First-principles data

LDA run on hexagonal diamond Si [P63/mmc], +1.5% biaxial strain in the (10-10) plane finished: computed band gap = 0.15 eV; vs experiment: unstrained Si (4-layer polytype, P63/mmc): band gap = 1.2 eV (optical transmission)
MACE-MPA-0+D3(BJ) (machine-learned potential) run on R-Nb2O5 [C2/m], +1% uniaxial strain along [010] finished: volume = 14.5 Å³/atom; vs experiment: unstrained Nb2O5 (C2/m): volume = 14.64 Å³/atom (diffraction)